{"formula": "Fe-Pd-Pt compound Fe4PdPt4", "sg": "I4/mmm, #139", "xc": "EAM (force field)", "B0 [GPa]": 220}
{"formula": "CsCl-type TiRu", "case": "point defect Cu_Ti, Cu doping level: 25%", "xc": "r²SCAN-L", "D(E) averaged from about 0.4 eV below to about 0.4 eV above EF [states/eV per atom]": 0.699}
{"formula": "Co-Ag-Cu compound CoAg4Cu3", "sg": "P3m1, #156", "case": "point defect Pd_Ag (next to 9 Ag and 3 Cu), Pd doping level: 25%", "xc": "PBEsol+DMFT", "remark": "doubtful: the result may have an error that comes from the set-up or the analysis", "long-time d-shell moment in the paramagnet (maximum over sites) [Bohr magnetons]": 1.697, "max. instantaneous d moment [Bohr magnetons]": 1.898}
{"formula": "Ge3 Si2 Sn1", "sg": "Cc, #9", "case": "neutral point defect Sn_i, calculated in a cell of 36 atoms", "xc": "r²SCAN+rVV10", "calculated largest Eg near the Fermi energy [eV]": 0.277, "calculated HOMO-LUMO gap [eV]": 0.000}
{"formula": "HfPt4Se10 (hafnium platinum selenide)", "sg": "P-3m1, #164", "case": "neutral point defect Pt_i, 45-atom supercell, elemental reference states", "xc": "r²SCAN+D3(BJ)", "energy of formation [eV]": 1.0}
{"formula": "Ge1 Hf1 O8 Si1 Ti1", "sg": "Imm2, #44", "xc": "PBEsol", "average electronic part of the relative permittivity": 5.253, "directionally averaged long-wavelength refractive index": 2.292}
{"formula": "Cd1 Hg1 Mg1 S4 Zn1", "sg": "Cm, #8", "xc": "PBEsol", "direction-averaged hole mass mh (harmonic mean) [m_e]": 0.294, "Voigt–Reuss–Hill shear modulus [GPa]": 20.20, "Young's modulus (Voigt–Reuss–Hill average) [GPa]": 54.79, "highest zone-center phonon frequency of the computed cell [cm-1]": 359.0, "ΔE_mix vs. Cm Hg2ZnCdS4 and Cm Mg2ZnCdS4 [meV/atom]": -3.339, "Poisson's ratio (Voigt–Reuss–Hill average)": 0.356}
{"formula": "Mg-Ir-Ag compound Mg3Ir2Ag", "sg": "P4/mmm, #123", "xc": "PET-OMat-S (machine-learned potential)", "formation energy per atom [eV atom⁻¹]": -0.3}
{"formula": "Y4InSnC2 (yttrium indium tin carbide)", "sg": "P-6m2, #187", "case": "point defect Ge_In, 1 of 4 replaced", "xc": "HSE06", "remark": "doubtful", "substitution energy E_sub [eV]": -0.3}
{"formula": "SnMoO4 (tin molybdenum oxide)", "sg": "I4_1md, #109", "case": "point defect W_Mo, 1 of 4 replaced", "xc": "r2SCAN", "remark": "not the ground state; doubtful: the average over energy may be far from the value at the Fermi level itself, and can even change the other way", "D(E) averaged from about 0.4 eV below to about 0.4 eV above EF [states/eV per atom]": 0.124}
{"formula": "Se1 Si2 Te1 Zr2", "sg": "P4mm, #99", "xc": "LDA (VWN)", "remark": "doubtful", "D(E) averaged from about 0.4 eV below to about 0.4 eV above EF [states/eV per atom]": 0.215}
{"formula": "Fe-Pt-Ni compound FePt3Ni4", "sg": "Immm, #71", "case": "(010) surface plane, 5.6 Å slab", "xc": "r2SCAN", "vacuum work function [eV]": 5.1}
{"formula": "Ag-In-Sn compound AgInSn3", "sg": "C2/m, #12", "xc": "HISS", "D(E) averaged from about 0.2 eV below to about 0.2 eV above EF [states/eV per atom]": 0.397}
{"formula": "Ca-Zn-Sn compound CaZnSn", "sg": "F-43m, #216", "case": "(110) surface plane, 4.7 Å slab", "xc": "r2SCAN", "avg. NN distance rNN [angstrom]": 2.792, "vertical distance between the film's topmost and bottommost nuclei [angstrom]": 2.932, "shortest nearest-neighbor distance [angstrom]": 2.746}
{"formula": "cadmium carbodiimide", "sg": "R-3m, #166", "case": "point defect Mo_Cd, 1 of 8 replaced", "xc": "r2SCAN", "cell length a [angstrom]": 3.514, "c lattice constant [angstrom]": 14.60, "mean distance between the dopant and its 6 nearest neighbours [angstrom]": 2.205, "volume change per atom [%]": -1.501}
{"formula": "Ba-Pd-Ag-Ga compound BaPdAg2Ga4", "sg": "R-3m, #166", "case": "(10-10) surface plane, 6.3 Å slab", "xc": "PBEsol", "surface formation energy [J m⁻²]": 0.9}
{"formula": "La-Zn-Sn compound La5Zn2Sn", "sg": "I4/mcm, #140", "xc": "r2SCAN", "cell length a [angstrom]": 8.627, "c lattice constant [angstrom]": 13.24, "experimental value": "a = 8.328, c = 14.334 Å (293 K, diffraction)"}
{"formula": "In3Al5N8 (indium aluminum nitride)", "sg": "Cm, #8", "xc": "DD-r²SCANH", "calculated largest Eg near the Fermi energy [eV]": 3.436, "calculated HOMO-LUMO gap [eV]": 3.436}
{"formula": "Hf-In compound HfIn2", "sg": "Cmmm, #65", "case": "(010) surface plane, 20.2 Å slab", "xc": "r2SCAN", "vacuum work function [eV]": 3.9}
{"formula": "VMo3N4", "sg": "P-6m2", "case": "neutral N vacancy (next to 3 Mo and 3 V), 32-atom cell, from the pure elements", "xc": "LDA", "remark": "doubtful: it includes the strain energy of another functional's geometry", "energy of formation [eV]": 3.4}
{"formula": "MoCrC (molybdenum chromium carbide)", "sg": "P3m1, #156", "xc": "PET-OMat-S (machine-learned potential)", "formation energy per atom [eV atom⁻¹]": -0.1}
{"formula": "BaTlSb", "sg": "P63mc", "case": "(10-10) surface, 16.7 Å film", "xc": "HSE06", "EA [eV]": 2.6}
{"formula": "Zr2WMoS8 (zirconium tungsten molybdenum sulfide)", "sg": "Pm, #6", "case": "neutral point defect V_S (site 2 of 8), calculated in a cell of 24 atoms", "xc": "vdW-DF", "D(E) averaged from about 0.4 eV below to about 0.4 eV above EF [states/eV per atom]": 0.488}
{"formula": "La-Ag-In-Al compound La2Ag3InAl4", "sg": "P-4m2, #115", "case": "neutral point defect V_Ag (5-fold site), 30-atom supercell, elemental reference states", "xc": "LDA", "remark": "doubtful: it includes the strain energy of another functional's geometry", "energy of formation [eV]": 1.3}
{"formula": "Y4Ga2Sn3Ge (yttrium gallium tin germanide)", "sg": "Cm, #8", "xc": "r2SCAN", "mean atomic volume [A^3/atom]": 25}
{"formula": "WPt2", "sg": "Immm", "case": "(010) surface, 9.9 Å film", "xc": "r²SCAN+SOC", "surface formation energy [J m⁻²]": 3.1}
{"formula": "Mg-Y-Cu compound MgYCu2", "sg": "Fm-3m, #225", "case": "(110) surface plane, 4.6 Å slab", "xc": "MGGAC", "remark": "doubtful", "D(E) averaged from about 0.2 eV below to about 0.2 eV above EF [states/eV per atom]": 0.995}
{"formula": "Hf1 N2 O1 Zr1", "sg": "I4mm, #107", "case": "neutral point defect H_i, calculated in a cell of 25 atoms", "xc": "HSE06", "calculated largest Eg near the Fermi energy [eV]": 2.812, "calculated HOMO-LUMO gap [eV]": 0.000}
{"formula": "MgZrNb2O8", "sg": "C2", "case": "neutral Mg-on-Nb antisite (site 1 of 2), 24-atom cell", "xc": "DD-r²SCANH", "remark": "doubtful", "calculated largest Eg near the Fermi energy [eV]": 2.173}
{"formula": "A15 Mo3Ir", "case": "point defect Zn_Mo, 1 of 24 replaced", "xc": "optPBE-vdW", "substitution energy E_sub [eV]": 0.4}
{"formula": "Zr2TiSn2Se10 (zirconium titanium tin selenide)", "sg": "C2/m, #12", "case": "sheet, 2-layer slab", "xc": "rVV10", "calculated minimum direct band gap [eV]": 0.366}
{"formula": "Hg2 Mg1 S1 Se2", "sg": "Cmc2_1, #36", "case": "(110) surface plane, 12.6 Å slab", "xc": "PBEsol", "EA [eV]": 4.5}